Calculated properties

With r²SCAN+D3(BJ), we obtain for Ba2CuWO6 (space group I4/mmm) a theoretical largest gap near EF of 0.930 eV and a theoretical highest occupied to lowest unoccupied eigenvalue gap of 0.644 eV.
Calculations on LaAlTa2O8 (space group #8) with AM05 yield a theoretical largest gap near EF of 3.371 eV and a theoretical highest occupied to lowest unoccupied eigenvalue gap of 3.371 eV.
Calculations on Se_I in a sheet of La2GeI2 (1 in 14) with HSE06 yield a theoretical largest gap near EF of 0.815 eV and a theoretical highest occupied to lowest unoccupied eigenvalue gap of 0.000 eV.
Calculations on neutral Cu_i in La3MoO6 (space group #148) (40-atom cell) with HSE06 (remark: not the ground state) yield a theoretical largest gap near EF of 1.176 eV, a theoretical highest occupied to lowest unoccupied eigenvalue gap of 1.176 eV and a largest on-site spin moment of 1.999 μB.
Calculations on Al substituting for In (site 3 of 4) in In4Ga3As7 (space group Cm) (1 in 12) with HSE06 yield a theoretical largest gap near EF of 0.697 eV and a theoretical highest occupied to lowest unoccupied eigenvalue gap of 0.697 eV.
With HSE06, we obtain for a neutral K interstitial in CsK3Au2Sb2 (space group Pm) (32-atom cell) a theoretical largest gap near EF of 1.250 eV and a theoretical highest occupied to lowest unoccupied eigenvalue gap of 0.000 eV.
Calculations on neutral V_S (site 5 of 6) in a sheet of Sb3AsS6 (40-atom cell) with PBEsol yield a theoretical largest gap near EF of 0.780 eV and a theoretical highest occupied to lowest unoccupied eigenvalue gap of 0.780 eV.
With MS1, we obtain for ordered MgS0.25Te0.75 (space group #25) a theoretical largest gap near EF of 2.535 eV and a theoretical highest occupied to lowest unoccupied eigenvalue gap of 2.535 eV.
Calculations on Gd2Mo3O12 (space group P-421m) with RS-DDH yield a theoretical largest gap near EF of 5.981 eV, a theoretical highest occupied to lowest unoccupied eigenvalue gap of 5.981 eV and a largest on-site spin moment of 6.927 μB.
Calculations on stannite-type Cu2ZnGeTe4 with BEEF-vdW yield a theoretical largest gap near EF of 0.261 eV and a theoretical highest occupied to lowest unoccupied eigenvalue gap of 0.000 eV.
With HSE06, we obtain for neutral V_S in Pd3NiS4 (space group #84) (32-atom cell) a theoretical largest gap near EF of 0.450 eV and a theoretical highest occupied to lowest unoccupied eigenvalue gap of 0.450 eV.
With PBE0, we obtain for neutral V_Zn (site 2 of 2) in Cd5Zn2S7 (space group #8) (28-atom cell) (remark: doubtful: the moment doesn't fit the electron count, so bands are partly filled on this k-mesh) a theoretical largest gap near EF of 1.644 eV, a theoretical highest occupied to lowest unoccupied eigenvalue gap of 0.000 eV, a net magnetic moment of the simulation cell (spin only) of 1.5 μB and a largest on-site spin moment of 0.367 μB.
With r²SCANh, we obtain for Ta_Nb (6-fold site) in NbSeO5 (space group #1) (1 in 4) a theoretical largest gap near EF of 4.155 eV and a theoretical highest occupied to lowest unoccupied eigenvalue gap of 4.155 eV.
Calculations on Bi_Sb in AgSbO3 (space group #12) (1 in 6) with DD-RSH-CAM yield a theoretical largest gap near EF of 2.941 eV and a theoretical highest occupied to lowest unoccupied eigenvalue gap of 2.941 eV. As measured, AgSbO3 (R-3) has an optical gap of 2.5 eV (at room temperature, by spectroscopic ellipsometry, on a pressed pellet).
Calculations on neutral Zr_Sn in a sheet of ZrTiSnS6 (36-atom cell) with HISS yield a theoretical largest gap near EF of 1.807 eV and a theoretical highest occupied to lowest unoccupied eigenvalue gap of 1.807 eV.
Calculations on Pb_Ba in BaHgSnS4 (space group #40) (1 in 4) with HISS yield a theoretical largest gap near EF of 3.610 eV and a theoretical highest occupied to lowest unoccupied eigenvalue gap of 3.610 eV. In experiments on undoped BaHgSnS4 (Ama2), the band gap is 2.77 eV (powder).